DFT results

PBE run on sodium lithium niobium oxide NaLiNb2O6 [R3, #146], N substituting for O (N_O) (4-fold site), site fraction 1/24 finished: net spin magnetic moment per cell = 1 μ_B, largest single-site spin moment (m_max) = 0.754 μ_B
LDA run on gallium aluminum oxide GaAlO3 [R32, #155], neutral Al monovacancy (V_Al), vs. pure elements, 40 atoms/cell (remark: doubtful: it includes the strain energy of another functional's geometry) finished: E_form = 13.00 eV
LDA run on Sn2S3Se [Imm2], P substituting for S (site 3 of 3), 1 in 12 (remark: doubtful: it includes the strain energy of another functional's geometry) finished: ΔE_sub = 2.40 eV
LDA run on alpha-GeSe [Pnma], sheet, 1 layer finished: ionization potential = 4.38 eV; vs measured: GeSe (orthorhombic (GeS-type, Pnma)): ionisation energy 5.47 eV (photoemission)
rSCAN run on indium scandium gallium nitride InScGaN3 [Cm, #8] (remark: doubtful: it includes the strain energy of another functional's geometry) finished: excess enthalpy over a mechanical mixture of Cm InGa2N3 and Cm InSc2N3 = 58.02 meV/atom
PBEsol run on ordered TiSi0.5Ge0.5 [C2/m, #12] finished: E_form = -0.58 eV per atom
rVV10 run on SnBiSbTe4 [R-3m, #166], atomically thin sheet, 1L nanosheet finished: E_form = -0.15 eV per atom
r²SCAN+D4 run on indium gallium aluminum sulfide InGaAl2S6 [R3, #146] (remark: doubtful) finished: effective mass of electrons = 0.53 m0
PBE run on Co3O4 [Fd-3m], Al substituting for Co (4-fold site), 1 in 12 (remark: doubtful: the moment doesn't fit the electron count, so bands are partly filled on this k-mesh) finished: net spin magnetic moment per cell = 2.128 μ_B, largest single-site spin moment (m_max) = 2.229 μ_B
PBE run on Pb2Si3C5 [C2, #5], neutral C monovacancy (V_C) (site 2 of 3), vs. pure elements, 30 atoms/cell finished: E_form = 0.98 eV
PBE+D3(BJ) run on ordered Cd0.5Zn0.5O [R3m, #160], (11-20) facet, slab thickness = 10.1 Å finished: γ_surf = 1.05 J/m^2
PBE run on indium monophosphide, slab model of the (110) surface, ≈13 Å thick, P → N substitution at the outermost P sites finished: computed band gap E_g = 0.15 eV
LAK run on BiSbTe3, Sn substituting for Bi (Sn_Bi) in a sheet, site fraction 1/4 finished: vacuum work function = 5.06 eV
r2SCAN run on HfTiGe2Si2 [F222, #22], (110) facet, slab thickness = 4.3 Å finished: mean nearest-neighbour (NN) spacing = 2.568 Å, slab thickness between the outermost nuclei = 2.904 Å, separation of the closest pair of atoms = 2.464 Å
PBE run on inverse spinel magnesium gallium oxide [Imma, #74], Zn substituting for Ga (Zn_Ga) (4-fold site), site fraction 1/16 (remark: doubtful: the moment doesn't fit the electron count, so bands are partly filled on this k-mesh) finished: net spin magnetic moment per cell = 0.850 μ_B, largest single-site spin moment (m_max) = 0.113 μ_B
PBE run on Mo [Im-3m], (110) surface, 11.2 Å film finished: mean nearest-neighbour (NN) spacing = 2.661 Å, slab thickness between the outermost nuclei = 8.734 Å, separation of the closest pair of atoms = 2.642 Å
r2SCAN run on Mg2GeSiO6 [R3], Al substituting for Si, 1 in 4 (remark: doubtful) finished: ΔE_sub = 2.02 eV
PBEsol run on tantalum molybdenum nitride TaMoN2 [P-3m1, #164], (10-10) facet, slab thickness = 9.9 Å finished: vacuum work function = 4.31 eV
PBEsol run on scandium indium aluminum nitride Sc2InAlN4 [P3m1, #156], neutral Al monovacancy (V_Al), 32-atom simulation cell finished: net spin magnetic moment per cell = 0.999 μ_B, largest single-site spin moment (m_max) = 0.363 μ_B
PBE run on Cr4FeCoB4 [P4/m] finished: magnetic moment = 0.23 μB/atom
MACE-MPA-0 (machine-learned potential) run on Sc3Al2N5 [Immm] finished: lowest Γ-point phonon frequency excluding acoustic modes (imaginary reported as negative) = 97.87 cm^-1
PBEsol run on GeSn2N4 [I-42d] (remark: doubtful) finished: lattice parameter c = 6.765 Å
MACE-MPA-0 (machine-learned potential) run on tantalum niobium silicide TaNbSi [P3m1, #156] finished: E_form = -0.02 eV per atom
PBE run on NaAgGeS3 [P2_1, #4] finished: E_form = -0.54 eV per atom
r2SCAN run on MoRe3S4Te4 [R3m, #160] finished: lattice parameter a = 7.142 Å, lattice parameter c = 17.84 Å
PBE+D3(BJ) run on In2SeS [R3m] finished: effective mass of electrons = 0.11 m0
PBEsol run on cesium silver sulfide CsAg3S2 [C2/m, #12], (100) facet, slab thickness = 14.6 Å finished: γ_surf = 0.48 J/m^2
LDA run on indium(II) selenide [R3m, #160], atomically thin sheet, 3-layer slab finished: ionization potential = 5.70 eV
PBE run on InSi2TaO8 [I-4m2, #119], Cd substituting for In (Cd_In), site fraction 1/4 finished: ΔE_sub = 3.42 eV
PBEsol run on corundum-type dititanium trioxide, (10-11) facet, slab thickness = 4.2 Å finished: mean nearest-neighbour (NN) spacing = 1.865 Å, slab thickness between the outermost nuclei = 3.423 Å, separation of the closest pair of atoms = 1.822 Å
SevenNet-0 (machine-learned potential) run on ordered Hf0.5Zr0.5N [Pm, #6], neutral Hf monovacancy (V_Hf) (site 3 of 3), vs. pure elements, 24 atoms/cell finished: E_form = 2.83 eV
PBE run on lithium silver chloride LiAgCl2 [P4/mmm, #123], (110) facet, slab thickness = 5.3 Å finished: computed min. direct gap = 2.790 eV